Compound & Space group & System & lab value & Theory & Result \\
\hline
RbGa(SeO$_{4}$)$_{2}$ & P-3, trigonal & - & - & DFT (r2SCAN) & formation energy -1.2 eV per atom \\
Ca$_{3}$In$_{2}$Ga$_{3}$ & Cmcm, orthorhombic & - & - & DFT (r2SCAN) & states at the Fermi level per eV per atom of its element (Ca 3d) 0.22; states at the Fermi level per eV per atom of its element (In 5s) 0.023; states at the Fermi level per eV per atom of its element (In 5p) 0.14; states at the Fermi level per eV per atom of its element (Ga 4s) 0.023; states at the Fermi level per eV per atom of its element (Ga 4p) 0.28 \\
CrTe$_{5}$ & P2/m, monoclinic & - & - & r2SCAN+rVV10 & nearest neighbours (Cr–Te) 2.71 Å; nearest neighbours (Te–Te) 3.00 Å \\
RbMoH2Cl8 & P-1 & - & - & r2SCAN+U+rVV10 & quadrupole coupling size (Mo) 6.91 MHz; highest NQR line (Mo) 1.89 MHz; field gradient Vzz (H) 2.19 ×10²¹ V/m²; field gradient's asymmetry (H) 0.01; quadrupole coupling size (H) 0.151 MHz; highest NQR line (H) 0.114 MHz \\
AuTeSe & P3m1, trigonal & - & - & r2SCAN+rVV10 & width of hyperbolic range 0.00 eV; mean interband ε2 from 800 to 2500 nm 63 \\
BaBi2Te4 & Cmcm & - & - & r2SCAN+rVV10 & electron effective mass 0.20 electron masses \\
In3Ga2Sn4 & C2/c & - & - & DFT (r2SCAN) & field gradient Vzz (Ga) -4.06 ×10²¹ V/m²; field gradient's asymmetry (Ga) 0.77; quadrupole coupling size (Ga) 16.8 MHz; highest NQR line (Ga) 9.18 MHz \\
Sc$_{3}$Zn & Immm, orthorhombic & - & - & DFT (r2SCAN) & shear modulus 44.8 GPa; Young's modulus 109 GPa; Poisson ratio 0.22; density 3.86 g/cm³; hydrostatic bulk modulus 64.6 GPa; universal anisotropy index 0.56 \\
GaGeI & Cmcm, orthorhombic & - & - & r2SCAN+rVV10 & electron effective mass 0.22 electron masses \\
Co$_{2}$F$_{5}$ & Cc, monoclinic & - & - & r2SCAN+U & electron mass (along b) 48 m_e \\
Mo$_{2}$Br$_{8}$Cl & C2/m, monoclinic & - & - & r2SCAN+U+rVV10 & field gradient Vzz (Mo) 5.36 ×10²¹ V/m²; field gradient's asymmetry (Mo) 0.40; quadrupole coupling size (Mo) 2.85 MHz; highest NQR line (Mo) 0.831 MHz; field gradient Vzz (Cl) 20.3 ×10²¹ V/m²; field gradient's asymmetry (Cl) 0.18 \\
C14 FeBe$_{2}$ & P6$_{3}$/mmc, hexagonal & - & - & DFT (r2SCAN) & wavelength (dip in reflectance) 490 nm; reflectance (dip in reflectance) 52 % \\
CaRuSb$_{2}$ & P4/nmm, tetragonal & Sb-121 Moessbauer spectrometry & - & DFT (r2SCAN) & mean isomer shift against InSb -0.13 mm/s \\
MoFeMn$_{2}$O$_{6}$ & #1 & - & MoFeMn2O6 (R3): ordered moment = 4 μB (for Mn, 10 K, powder neutron diffraction), ordered moment = 3.4 μB (for Fe, 10 K, powder neutron diffraction), ordered moment = 1.1 μB (for Mo, 10 K, powder neutron diffraction) & hybrid DFT (HSE06) & sizes of the largest moments within atomic spheres (Mn) 4.11 μB; sizes of the largest moments within atomic spheres (Fe) 3.93 μB; sizes of the largest moments within atomic spheres (Mo) 0.40 μB; sizes of the largest moments within atomic spheres (O) 0.14 μB \\
Ca$_{2}$Pd$_{3}$P & R-3m, rhombohedral & - & - & DFT (r2SCAN) & mean Bader basin volume (Ca) 13.1 Å³; mean Bader basin volume (Pd) 20.6 Å³; mean Bader basin volume (P) 19.4 Å³ \\
Y$_{3}$Ni$_{7}$Cu$_{2}$ & R-3m, rhombohedral & - & - & DFT (r2SCAN) & interband ε2 (3 eV) 12; interband ε2 (5 eV) 7.4 \\